With GGA-PBEsol, we obtain for tetragonal As₂Rh₂Sr (I4/mmm) (uniaxial [001] strain of +1.2%) a mean density of states in a window of roughly ±0.2 eV centred on EF of 0.591 states/eV per atom, an E_strain of 0.287 meV per atom and a tension-positive uniaxial stress of 0.592 GPa.
Calculations on orthorhombic CaIn₂O₄ (Cmcm) (+1% (100) biaxial strain) with GGA-PBEsol (remark: without LO-TO splitting) yield a highest-frequency Γ mode without LO–TO splitting of 592 cm^-1.
Calculations on tetragonal HfPdTiW (P4mm) with r²SCAN yield a 300 K lattice-scattering resistivity in the basal plane of 15.49 micro-ohm cm, a phonon-limited resistivity along the c axis at 300 K of 26.88 micro-ohm cm, an electron-phonon coupling constant λ of 0.383 and a mean free path of electrons at 300 K of 7.442 nm.
With rMS-RPBEl, we obtain for orthorhombic Mo₂N₄TaW (Amm2) a cell volume per atom of 10.3 Å3/atom.
With LDA, we obtain for monoclinic O₅V₂ (Cc) (remark: doubtful: it includes the strain energy of another functional's geometry) a heat of formation of -2.54 eV atom⁻¹. When O5V2 (Pmmn) is measured, the formation enthalpy is -1551 kJ/mol (powder, 298 K, standard enthalpy quoted from the CRC Handbook).
Calculations on orthorhombic AgAl₂MgSr (Imm2) (lattice fixed to that of SrMgInAl₂) with r²SCAN yield an average nearest-neighbor distance of 2.897 Å and a ⟨d⟩ from the Ag site to its 5 NNs of 2.797 Å.
Calculations on rhombohedral Hg₄MgS₄Se (R3m) with MACE-MPA-0 (machine-learned potential) yield a lowest q = 0 optical phonon frequency ν_opt (minus sign if imaginary) of 19.85 cm^-1.
With MACE-MPA-0 (machine-learned potential), we obtain for tetragonal Ag₂Cu₂Te₄Ti (I4̄2m) an elastic stiffness coefficient c44 of 16.80 GPa, a Poisson's ratio νH in the Hill approximation of 0.312, a polycrystalline longitudinal sound velocity of 3.140 km/s, a polycrystalline transverse sound velocity of 1.640 km/s and a Debye temperature from elastic constants of 181.3 K.